Calculated properties

Q: What does DFT-r2SCAN give for MoVNbSi2 (Cmmm)?
A: The cell volume per atom is 14 A^3/atom.

Task: estimate the DFT-PBEsol result for Nb2Hf2CN2 (Imm2).
Answer: cell volume per atom 13 A^3/atom

Q: What does DFT-r2SCAN give for Rh5La2B4 (Fmmm)?
A: The cell volume per atom is 14 A^3/atom.
Experiment gives Rh5La2B4 (Fmmm) a volume of 14.17 Å³/atom (diffraction).

Task: estimate the PET-OMat-S (machine-learned potential) result for Au3NaK2C6 (C2/m).
Answer: cell volume per atom 23 A^3/atom